{"formula": "copper aluminum diselenide", "sg": "Pm", "case": "at 0.5 GPa", "expt.": "CuAlSe2 (I-42d) at ambient pressure: volume 21.54 Å³/atom (diffraction)", "xc": "vdW-DF2", "V/N [Å^3/atom]": 24}
{"formula": "ordered In0.8Ga0.2P0.4Sb0.6", "sg": "R3m", "case": "under biaxial strain of +1.6% in the (0001) plane", "xc": "vdW-DF-cx", "V/N [Å^3/atom]": 31}
{"formula": "chromium gallium carbide", "sg": "R3m", "xc": "hybrid DFT (HSE06)", "V/N [Å^3/atom]": 11}
{"formula": "RuCu8", "sg": "I4/mmm", "xc": "DFT (r2SCAN)", "V/N [Å^3/atom]": 12}
{"formula": "ordered Mg0.5Cd0.5S", "sg": "P-4m2", "xc": "PET-MAD-S 1.6 (machine-learned potential)", "V/N [Å^3/atom]": 24}
{"formula": "CSi4", "sg": "C2/m", "xc": "DFT (LDA)", "V/N [Å^3/atom]": 15}
{"formula": "MgSiO3", "sg": "R32", "case": "at 8 GPa", "expt.": "MgSiO3 (Pbca) at ambient pressure: volume 10.42 Å³/atom (diffraction)", "xc": "rigid-ion Morse (force field)", "V/N [Å^3/atom]": 9}
{"formula": "AuGa2La3", "sg": "P4/mmm", "case": "under biaxial strain of -1.5% in the (001) plane", "xc": "optPBE-vdW", "V/N [Å^3/atom]": 27}
{"formula": "C2InKO6", "sg": "R-3", "case": "under biaxial strain of +0.8% in the (0001) plane", "xc": "TM", "V/N [Å^3/atom]": 13}
{"formula": "InIrZnZr", "sg": "F-43m", "case": "+2% uniaxial strain parallel to [110]", "xc": "DFT (r2SCAN)", "V/N [Å^3/atom]": 17}
{"formula": "Ag3Zn", "sg": "I4/mmm", "xc": "r²SCAN+SOC", "V/N [Å^3/atom]": 16}
{"formula": "Mn3Si2W3", "sg": "R32", "xc": "DFT (r2SCAN)", "V/N [Å^3/atom]": 13}
{"formula": "CoMg4NiSc4", "sg": "Cmmm", "xc": "hybrid DFT (HSE06)", "V/N [Å^3/atom]": 21}
{"formula": "cubic indium nitride", "case": "under biaxial strain of -0.8% in the (001) plane", "expt.": "unstrained InN (P63mc): volume 15.39 Å³/atom (diffraction)", "xc": "vdW-DF2", "V/N [Å^3/atom]": 17}
{"formula": "AuCl3CsK3", "sg": "Pm-3m", "case": "under biaxial strain of +1.5% in the (111) plane", "xc": "SCAN+rVV10", "V/N [Å^3/atom]": 35}
{"formula": "Bi2CdSr2", "sg": "Cmc2_1", "xc": "DFT-PBEsol", "V/N [Å^3/atom]": 34}
{"formula": "ScZrCoZn", "sg": "P4mm", "xc": "PET-OMat-S (machine-learned potential)", "V/N [Å^3/atom]": 17}
{"formula": "GaInSeY2", "sg": "Cm", "xc": "hybrid DFT (HSE06)", "V/N [Å^3/atom]": 24}
{"formula": "HfNb2", "sg": "P-6m2", "xc": "hybrid DFT (HSE06)", "V/N [Å^3/atom]": 19}
{"formula": "KRb2S4W", "sg": "I-42m", "xc": "hybrid DFT (HSE06)", "V/N [Å^3/atom]": 32}
{"formula": "MgCu2Al", "sg": "C2/m", "xc": "hybrid DFT (HSE06)", "V/N [Å^3/atom]": 14}
{"formula": "Co3Mo2Pt", "sg": "P-6m2", "xc": "DFT-PBEsol", "V/N [Å^3/atom]": 13}
{"formula": "D1a Ni4W", "case": "-1.2% uniaxial strain parallel to [110]", "expt.": "unstrained Ni4W (I4/m): volume 11.67 Å³/atom (diffraction)", "xc": "MEAM (force field)", "V/N [Å^3/atom]": 12}
{"formula": "NNbZr2", "sg": "P6_3/mmc", "xc": "PET-OMAD-S (machine-learned potential)", "V/N [Å^3/atom]": 16}
{"formula": "rock-salt SnSe", "sg": "Fm-3m", "expt.": "volume 27.27 Å³/atom (diffraction)", "xc": "hybrid DFT (HSE06)", "V/N [Å^3/atom]": 27}
{"formula": "TiAuZn2", "sg": "Fm-3m", "xc": "SCAN+rVV10", "V/N [Å^3/atom]": 15}
{"formula": "Hg2Zn2Se3Te", "sg": "P-4m2", "xc": "WC", "V/N [Å^3/atom]": 27}
{"formula": "AuClRb2", "sg": "Cmcm", "xc": "PET-MAD-S 1.6 (machine-learned potential)", "V/N [Å^3/atom]": 37}
{"formula": "tantalum disulfide", "sg": "R-3m", "case": "under biaxial strain of -2.4% in the (0001) plane", "expt.": "unstrained TaS2 (Fmm2): volume 35.06 Å³/atom (diffraction)", "xc": "rVV10", "V/N [Å^3/atom]": 20}
{"formula": "CdLiO4V", "sg": "Cmcm", "case": "at 5 GPa", "xc": "PBEsol+U", "V/N [Å^3/atom]": 12}
{"formula": "In2NNi6", "sg": "Fm-3m", "xc": "DFT-PBEsol", "V/N [Å^3/atom]": 12}
{"formula": "ordered Mg0.2Zn0.8Se0.2Te0.8", "sg": "Imm2", "xc": "MACE-MPA-0 (machine-learned potential)", "V/N [Å^3/atom]": 29}